Simulation summary

compound; space group; case; functional; remark; result; measured
LaRhBN; P4/nmm; (001) surface, 7.5 Å film; r2SCAN meta-GGA; -; "mean nearest-neighbour distance 1.962 Å; z_max − z_min of the slab's atomic positions 5.060 Å; separation of the closest pair of atoms 1.439 Å"; -
CoSnF6; R-3; Mn substituting for Co, 1 in 4; DFT (PBEsol); -; ΔE_sub -2.0 eV; -
BaCaAsP; P3m1; -; BEEF-vdW; -; Debye temperature from elastic wave velocities 266.3 K; -
BaRu2Ge2 (010); Fddd, orthorhombic; t_film = 13.1 Å; GAM; -; density of states within about 0.2 eV of the Fermi energy 0.619 states/eV per atom; -
Y5SiSe5 (010); C2/m, monoclinic; t_film = 8.5 Å; HISS; -; WF 3.1 eV; -
Rb2TcCl2Br4 (101); I4/mmm, tetragonal; t_film = 5.8 Å; r2SCAN meta-GGA; -; "mean nearest-neighbour distance 2.650 Å; z_max − z_min of the slab's atomic positions 2.983 Å; separation of the closest pair of atoms 2.350 Å"; -
beta-W-type Nb3In; -; Au atom occupying an In lattice site, 25% Au substitution; DFT (PBEsol); -; density of states within about 0.4 eV of the Fermi energy 1.241 states/eV per atom; -
Sc4AsS3 (100); I4/mmm, tetragonal; t_film = 13.1 Å; BEEF-vdW; -; WF 3.3 eV; -
Ta3Nb3AsP5; P1, triclinic; W atom occupying a Ta lattice site (next to 4 As and 2 P), 1 out of 12; rev-vdW-DF2; doubtful: it includes the strain energy of another functional's geometry; ΔE_sub 1.1 eV; -
Hf5ZrO2; C2; -; DFT (PBEsol); -; "density of states within about 0.4 eV of the Fermi energy 0.478 states/eV per atom; ΔE_mix vs. R-3c Zr3O and R-3c Hf3O 0.556 meV atom⁻¹"; -
Ta3TiMo5; Cm, monoclinic; -; DFT (PBEsol); -; "density of states within about 0.4 eV of the Fermi energy 0.790 states/eV per atom; ΔE_mix vs. Fmmm Ti4Mo5 and Fmmm Ta4Mo5 -0.111 meV atom⁻¹"; -
Zr2PdNi3Al2; P3m1, trigonal; Sn atom occupying an Al lattice site (next to 3 Ni and 3 Pd), 1 out of 8; DFT-LDA; doubtful: it includes the strain energy of another functional's geometry; ΔE_sub 0.5 eV; -
Mg2Ga2S5; P-3m1, trigonal; 2D sheet, 2-layer stack; r2SCAN+D3(BJ); -; directionally averaged hole effective mass (harmonic mean) 0.609 m_e; -
TiTa2Mo; Immm; (010) surface, 6.9 Å film; DFT (PBEsol); -; surface energy σ 2.5 J/m2; -
Mg6TiO8; Fm-3m; Na substituting for Mg, 1 in 24; HSE06 hybrid DFT; -; ΔE_sub 5.3 eV; -
Si6C; R3m, rhombohedral; neutral C antisite on the Si site (site 5 of 12), 42-atom simulation cell; HSE06 hybrid DFT; -; density of states within about 0.4 eV of the Fermi energy 0.028 states/eV per atom; -
ferroelectric LiNbO3; -; Al atom occupying a Li lattice site, 1 out of 8; HSE06 hybrid DFT; doubtful: the moment doesn't fit the electron count, so bands are partly filled on this k-mesh; "theoretical max. energy gap near EF 4.410 eV; theoretical energy separation between the highest filled and lowest empty states 0.000 eV; total magnetic moment per cell 0.750 μ_B; highest spin magnetic moment among all atomic sites 0.148 μ_B"; undoped LiNbO3 (ferroelectric, R3c): optical gap = 3.78 eV (direct, optical absorption)
Nb4InGaB2; P-6m2, hexagonal; -; optB88-vdW; -; density of states within about 0.4 eV of the Fermi energy 0.345 states/eV per atom; -
MgScCu2Ga2 (11-20); P-3m1, trigonal; t_film = 10.6 Å; vdW-DF3-opt1; -; density of states within about 0.2 eV of the Fermi energy 0.508 states/eV per atom; -
HfTa5Mo4; P4/mmm; (101) surface, 9.5 Å film; HSE06 hybrid DFT; -; theoretical band gap 0.0 eV; -
MgFe6Ge4; -; (0001) film, about 13 Å thick (on the ordered crystal's own axes), with Pb for the outermost Ge; DFT (PBEsol); -; WF 4.2 eV; -
Zr7As4; P-1, triclinic; Bi atom occupying an As lattice site (site 4 of 4), 1 out of 16; rMS-RPBEl; -; density of states within about 0.4 eV of the Fermi energy 0.672 states/eV per atom; -
Ag5Al7; Pm, monoclinic; -; HISS; -; density of states within about 0.4 eV of the Fermi energy 0.266 states/eV per atom; -
Nb (001); Cccm, orthorhombic; t_film = 21.6 Å; DFT (PBEsol); -; density of states within about 0.2 eV of the Fermi energy 1.117 states/eV per atom; -
AcBr2I (100); Cmcm, orthorhombic; t_film = 9.6 Å; HSE06 hybrid DFT; -; theoretical minimum direct energy gap 3.900 eV; -
orthorhombic GeSe; -; Fe atom occupying a Ge lattice site, 1 out of 16; DD-PBE0; -; "theoretical max. energy gap near EF 1.034 eV; theoretical energy separation between the highest filled and lowest empty states 1.034 eV; total magnetic moment per cell 4 μ_B; highest spin magnetic moment among all atomic sites 3.326 μ_B"; undoped GeSe (Pnma): band gap = 1.0 eV (single crystal, optical absorption)
Hf12ZrAl3; P4/mmm, tetragonal; neutral interstitial C, 32-atom simulation cell; MGGAC; -; density of states within about 0.4 eV of the Fermi energy 0.863 states/eV per atom; -
SrMg6Ge2; P4/mmm, tetragonal; Si atom occupying a Ge lattice site, 1 out of 8; DFT (PBEsol); -; density of states within about 0.4 eV of the Fermi energy 0.359 states/eV per atom; -
Ca3PtPd2Ni6; C2/m, monoclinic; Co atom occupying a Ni lattice site, 1 out of 18; r2SCAN meta-GGA; -; "density of states within about 0.4 eV of the Fermi energy 0.722 states/eV per atom; spin polarisation near the Fermi level -48.72 %; total magnetic moment per cell 9.895 μ_B; highest spin magnetic moment among all atomic sites 1.943 μ_B"; -
Ir2AuSi2; I4/mmm, tetragonal; -; r2SCAN meta-GGA; -; density of states within about 0.4 eV of the Fermi energy 0.185 states/eV per atom; -
InAlGa2P3Sb; Pm, monoclinic; -; GAM; -; "directionally averaged hole effective mass (harmonic mean) 0.160 m_e; Voigt–Reuss–Hill shear modulus 40.42 GPa; Hill-averaged Young's modulus 99.40 GPa; max. Γ phonon freq. (computed cell) 359.2 1/cm; ΔE_mix vs. Pm InGa3P3Sb and Pm InAl3P3Sb -5.986 meV atom⁻¹; Poisson's ratio from the Hill-averaged bulk and shear moduli 0.230"; -
La2IrIn8; Cmmm, orthorhombic; Sr atom occupying a La lattice site, 1 out of 6; r2SCAN meta-GGA; -; density of states within about 0.4 eV of the Fermi energy 0.386 states/eV per atom; -